DFT results

[DFT-PBEsol] tetragonal Nb₂Ge (I4/mmm): bulk modulus = 185 GPa
[HSE06+D3] rhombohedral As₂Te (R-3): magnetic moment = 0.0 Bohr magnetons per atom
[DFT (r2SCAN)] cubic La₂BeSiO₆ (Fm-3m), (111) facet: surface formation energy = 1.0 J/m^2
[r²SCAN+rVV10] orthorhombic Sr₁₄Ge₁₁N₆ (Pmmn), (012) facet: workfunction = 2.9 eV
[r²SCAN+rVV10] orthorhombic Zn₂BeO₃ (Imm2): crystallographic density D_x = 5.27 g cm⁻³, energy relative to competing phases = 59 meV per atom, energy of cohesion = 4.67 eV atom⁻¹
[DFT (r2SCAN)] rhombohedral BiGaO₃ (R3c), (0001) facet: surface formation energy = 1.0 J/m^2
[DFT (r2SCAN)] trigonal Sc₄In₂O₉ (P-3c1): volume = 12 Å^3/atom
[DFT (r2SCAN)] CaF2-type platinum dialuminide: ΔH_f = -1.0 eV atom⁻¹ [observed: formation enthalpy -0.8706 eV/atom (quoted from the de Boer and Pretorius compilations)]
[DFT (r2SCAN)] trigonal MgPdF₆ (P-31c): crystallographic density D_x = 4.34 g cm⁻³, energy relative to competing phases = 9 meV per atom, energy of cohesion = 3.72 eV atom⁻¹ [observed: MgPdF6 (LiSbF6 type, R-3): density 4.21 g/cm³ (X-ray)]
[AMSET without the carriers' screening of phonons (r²SCAN's bands fitted to HSE06's, with spin-orbit coupling)] tetragonal Sr₅Cu₂O₈ (I4/mmm): POP share of the total hole scattering rate at 600 K (pure crystal) = 98 %, best-to-worst-axis S²σ ratio at 600 K from AMSET, at the hole concentration that maximises the best-axis S²σ = 5.1, maximum p-type power factor along the best axis at 600 K from AMSET = 3.6 μW/(cm K²), σ (p = 10¹⁹ cm⁻³, 600 K, AMSET) = 3 S/cm, AMSET-calculated mobility at 600 K for a hole concentration of 10¹⁹ cm⁻³ = 2 cm²/(V s)
[DFT (r2SCAN)] rhombohedral BiScSe₃ (R3m): crystallographic density D_x = 5.95 g cm⁻³, energy relative to competing phases = 43 meV per atom, energy of cohesion = 3.94 eV atom⁻¹
[DFT (r2SCAN)] tetragonal SrY₂B₁₅H₂ (I4/mmm): minimum plasma energy over polarizations = 0.49 eV, intermediate-to-maximum principal plasma frequency ratio = 1, solar absorptance α_s (flat surface) = 50 %, visible light transmittance of a film 10 nm thick = 82 %, plasmonic FOM (−Re ε/Im ε) at 633 nm = 0.00, reflectance at 633 nm = 6 %